vdW-DF-C09 gives HfNbMo (Imma) (remark: doubtful: it includes the strain energy of another functional's geometry) a formation energy per atom of -0.07 eV atom⁻¹.
DFT-HSE06 gives Pb3Zn2Se2Te3 (R3m) a formation energy per atom of -0.45 eV atom⁻¹.
DFT-r2SCAN gives InAlSb2 (R3m) a lowest zone-center optical phonon frequency (negative if imaginary) of 31.36 cm^-1.
PET-OMat-S (machine-learned potential) predicts that In3Ni2Zr (P6/mmm) has a lowest zone-center optical phonon frequency (negative if imaginary) of -63.66 cm^-1.
HSE06+D3 gives ordered HgBr1.5I0.5 (Cm) (at 0.5 GPa) a calculated direct band gap of 2.908 eV.
r2SCAN+D4 predicts that Ba6Te2S3Se (C2) has a mean electronic dielectric constant ε∞ of 4.814 and a long-wavelength refractive index n∞ averaged over polarisation directions of 2.194.
DFT-r2SCAN gives Mg3SrGe2 (Pn-3m) an arithmetic mean of the Voigt and Reuss shear moduli of 17.18 GPa, a Young's modulus E in the Hill approximation of 45.53 GPa, a highest phonon frequency at q = 0 for the cell used in the calculation of 263.6 cm^-1, an excess enthalpy over a mechanical mixture of Fm-3m Mg2Ge and Fm-3m Sr2Ge of 187.7 meV atom⁻¹, a Hill-averaged Poisson ratio of 0.325 and a longitudinal wave velocity of the polycrystalline aggregate of 4.528 km s⁻¹.
PET-OMAD-S (machine-learned potential) predicts that VNb2Zr2N5 (P3m1) has a formation energy per atom of -1.40 eV atom⁻¹.
DFT-PBEsol gives Al2In2PAs3 (P3m1) (biaxial ε∥ = -1.2%, (10-10) plane) an energy relative to the unstrained structure of 2.895 meV atom⁻¹ and a ⟨σ∥⟩ (tension positive) of -1.578 GPa.
DSH predicts that HfSiO4 (I41/amd) has a calculated direct band gap of 9.115 eV.
rMS-RPBEl gives trigonal BaSi2 (P-3m1) (-0.75% biaxial strain in the (0001) plane) a calculated energy gap of 0.00 eV. Experiment gives unstrained BaSi2 (Pnma) a band gap of 1.24 eV (diffuse reflectance).
DFT-r2SCAN predicts that MnBaAs (P4/nmm) (remark: doubtful: it relaxed to a cell whose proportions differ from the given one's by over 8%) has a lowest zone-center optical phonon frequency (negative if imaginary) of 56.42 cm^-1.